Simulation summary

crystal; space group; functional; formation energy per atom [eV/atom]; lab value
DyVO4; I41/amd; optB86b-vdW; -3.2; -
CdS4Tm2 thiospinel; -; BEEF-vdW; -1.7; -
Pb2Pd; I4/mcm; MS2; -0.2; -
rock-salt MgS; Fm-3m; RPBE; -1.4; formation enthalpy = -351 kJ/mol (rock-salt, 298 K)
FeB-type PtY; -; optB86b-vdW; -1.3; formation enthalpy = -208 kJ/mol (powder, direct synthesis calorimetry at 1473 K)
B19 PdTi; Pmma; HSE06 hybrid DFT; -0.6; -
CsS2Sb; P2_1/c; optB86b-vdW; -0.8; -
ErPt2; Fd-3m; vdW-DF-cx; -1.1; formation enthalpy = -323.3 kJ/mol (powder, direct synthesis calorimetry)